compound, symmetry, system, experiment, functional, remark, result
CdMgO₂, No. 160, -, -, HSE06 hybrid DFT, -, theoretical band gap 2.2 eV
Nb2C, P-3m1, "-3.6% uniaxial strain along [0001], other dimensions held", -, HSE06 hybrid DFT, -, "density of states within about 0.2 eV of the Fermi level 0.245 states/eV per atom; mean Fermi velocity 4.168 10⁵ m/s; energy relative to the unstrained cell 27.23 meV/atom; uniaxial stress, positive in tension -18.88 GPa"
O₆P₂Sr, No. 162, -, -, DFT (PBEsol), -, shear modulus (Hill average) 86.50 GPa; Young's modulus (Hill average) 218.2 GPa; elastic constant C11 378.3 GPa; elastic constant C12 114.0 GPa; elastic constant C13 61.44 GPa
AlAsInP, No. 25, uniaxial strain ε = -0.75% along [001], -, PET-MAD-S 1.6 (machine-learned potential), -, lowest optical phonon at the zone centre (negative if imaginary) 51.35 cm⁻¹
AcTe₆Tl₃Y₂, No. 12, -, -, DFT (PBEsol), doubtful, static permittivity 22
hexagonal diamond Si, No. 194, +1.5% biaxial (0001) strain at constant perpendicular cell length, "unstrained Si (4-layer polytype, P63/mmc): highest zone-centre phonon = 516 cm⁻¹ (powder, Raman at room temperature)", EDIP (force field), without LO-TO splitting, top optical phonon 624 cm-1
AgF₅Fr, No. 12, +2% (010) biaxial strain, -, DFT (PBEsol), -, lowest optical phonon at the zone centre (negative if imaginary) 27.83 cm⁻¹
HfZr2Se6, P-31m, -, -, DFT-LDA, -, theoretical band gap 0.3 eV
GaAlB2P4, Amm2, -, -, PET-OMAD-S (machine-learned potential), -, lowest optical phonon at the zone centre (negative if imaginary) 97.82 cm⁻¹; mean lattice thermal conductivity at 300 K 63.43 W/(m K); mean lattice thermal conductivity at 300 K with a single isotope of each element 67.12 W/(m K)
GeSiZr₄, No. 74, -, -, r2SCAN meta-GGA, -, volume 20 Å³/atom
AlHf₂N MAX phase, -, -, -, DFT-LDA, -, energy of formation -1.3 eV/atom
Bi₂BrClO₂, No. 99, -, -, DFT (PBEsol), -, static permittivity 38